DFT results

Formula & Symmetry & System & Functional & Remark & Result & experimental value \\
\hline
InGa2Sb3 & #186 & - & SevenNet-l3i5+D3(BJ) (machine-learned potential) & - & formation energy from the elements -0.05 eV atom⁻¹ & - \\
nickel monosilicide & #59 & - & RPBE & - & density of states at the Fermi level 0.271 states/eV per atom; ⟨vF⟩ 5.845 10⁵ m/s & - \\
barium fluoride & #225 & cell parameters taken from SrF2 & HSE06@PBE & - & theoretical minimum direct energy gap 9.588 eV & unstrained BaF2 (fluorite, Fm-3m): smallest direct gap = 11.0 eV (single crystal, Γ15-Γ1 interband transition, above exciton peak, reflection spectra) \\
4H-zinc sulfide & #186 & (0001) biaxial strain, ε = -1.5% & DFT-PBE & - & E_strain 4.567 meV atom⁻¹; mean biaxial stress (tension positive) -2.280 GPa & - \\
HfSiC2 & #156 & - & SevenNet-l3i5 (machine-learned potential) & - & cell volume per atom 13.2 Å³ per atom & - \\
Pb2SeTe & R-3m & +0.5% biaxial strain in the (0001) plane & DFT (r2SCAN) & - & theoretical minimum direct energy gap 0.901 eV & unstrained PbSe0.5Te0.5 (alloy, Fm-3m): band gap = 0.3 eV (300 K, optical gap) \\
PbSiGe2 & #25 & cell parameters taken from SnSiGe2 & DFT (LDA) & - & arithmetic mean of the Voigt and Reuss shear moduli 42.27 GPa; aggregate Young's modulus Y (VRH) 106.2 GPa; Poisson's ratio (Hill) 0.256; vL (polycrystal) 4.408 km s⁻¹; speed of sound (shear waves, polycrystal) 2.523 km s⁻¹; elastic Debye temperature θD 290.2 K & - \\
Sr2CaMoO6 & #225 & external pressure of 4.5 GPa & DFT-PBE & - & lowest zone-centre optic mode frequency (negative when imaginary) -191.0 cm^-1 & - \\
MgZnF4 & #65 & -2.25% equibiaxial strain in (001), other strain components zero & PET-OMAD-S (machine-learned potential) & - & E_strain 8.525 meV atom⁻¹; mean biaxial stress (tension positive) -5.640 GPa & - \\
NbTiCr2N2 & #99 & - & PET-OMat-S (machine-learned potential) & without LO-TO splitting & highest Γ-point phonon frequency 584 cm^-1 & - \\
MnCoPdNi & Pmm2 & +4.5% biaxial strain in the (001) plane & DFT-PBEsol & - & electronic DOS in a window of about ±0.2 eV centered on the Fermi energy 0.862 states/eV per atom; ⟨vF⟩ 2.813 10⁵ m/s; degree of spin polarisation around EF -52.44 %; largest local magnetic moment (spin contribution) 3.467 μB; E_strain 51.05 meV atom⁻¹; mean biaxial stress (tension positive) 14.01 GPa & - \\
Li2HCl & #166 & - & DFT-PBEsol & - & unit-cell parameter a 3.325 Å; lattice constant c 15.92 Å; density ρ 1.645 g/cm3; ⟨dNN⟩ 2.289 Å & - \\
Ga4Al2N3Sb3 & #8 & - & PBEsol+D3(BJ) & doubtful: it includes the strain energy of another functional's geometry & formation energy from the elements -0.18 eV atom⁻¹ & - \\
TiPt7Si5Ge3 & #6 & - & LAK & - & electronic DOS in a window of about ±0.4 eV centered on the Fermi energy 0.353 states/eV per atom & - \\
wurtzite AlAs & P63mc & - & DFT-PBE & - & lowest zone-centre optic mode frequency (negative when imaginary) 70.86 cm^-1 & - \\
tungsten phosphide & #186 & - & DFT (r2SCAN) & doubtful & ⟨vF⟩ 4.632 10⁵ m/s & - \\
Ge3SiC2 & #156 & external pressure of 2 GPa & rVV10 & - & theoretical energy band gap 0.00 eV & - \\
GaAlB2N4 & #8 & - & HSE06@PBE & - & theoretical energy band gap 5.41 eV & - \\
MgCd3ZnTe5 & Cm & - & HSE06@PBE & - & theoretical energy band gap 1.85 eV & - \\
rhombohedral KNbO3 & R3m & - & DFT (r2SCAN) & doubtful: it includes the strain energy of another functional's geometry & energy relative to the Amm2 phase -0.71 meV atom⁻¹ & - \\
B2NP & #156 & ε_[1-100] = -1%, uniaxial & DFT-PBEsol & without LO-TO splitting & highest Γ-point phonon frequency 958 cm^-1 & - \\
HfCoNiSi2 & #66 & - & DFT-PBEsol & - & formation energy from the elements -0.81 eV atom⁻¹ & - \\
titanium nitride & - & - & PBE+SOC & - & electronic DOS in a window of about ±0.2 eV centered on the Fermi energy 0.430 states/eV per atom; ⟨vF⟩ 6.896 10⁵ m/s & - \\
hexagonal La2O3 & P-3m1 & - & DFT-PBEsol & - & cell volume per atom 15.9 Å³ per atom & La2O3 (Ia-3): volume = 18.62 Å³/atom (diffraction) \\
indium phosphide & - & - & DFT-PBEsol & - & cell volume per atom 25.4 Å³ per atom & volume = 25.27 Å³/atom (diffraction) \\
ScGe2NbO6 & Amm2 & - & DFT-PBE & - & lowest zone-centre optic mode frequency (negative when imaginary) 87.64 cm^-1 & - \\
L12 Fe3Ga & Pm-3m & - & AM05 & - & electronic DOS in a window of about ±0.2 eV centered on the Fermi energy 0.482 states/eV per atom; ⟨vF⟩ 2.810 10⁵ m/s; degree of spin polarisation around EF -29.58 %; largest local magnetic moment (spin contribution) 2.335 μB & Fe3Ga (Fm-3m): ordered moment = 1.7 μB (for Fe) \\
Sn2GeSiO8 & #12 & - & rigid-ion Morse (force field) & - & cell volume per atom 10.4 Å³ per atom & - \\
In4NPSb2 & R3m & - & PET-MAD-S 1.6 (machine-learned potential) & - & formation energy from the elements 0.01 eV atom⁻¹ & - \\
TiSO5 & #62 & (100) biaxial strain, ε = +1.6% & HSEsol & - & theoretical energy band gap 3.58 eV & - \\
TiPtSi2 & Pmn21 & -1% biaxial strain in the (100) plane & DFT-PBE & - & unit-cell parameter a 4.091 Å; b lattice parameter 5.601 Å; lattice constant c 5.059 Å; density ρ 8.571 g/cm3; ⟨dNN⟩ 2.552 Å; shortest bond length from Ti to its first coordination sphere 2.599 Å & - \\
RuVO4 & Cmmm & - & PBEsol+U & - & electronic DOS in a window of about ±0.2 eV centered on the Fermi energy 0.565 states/eV per atom & - \\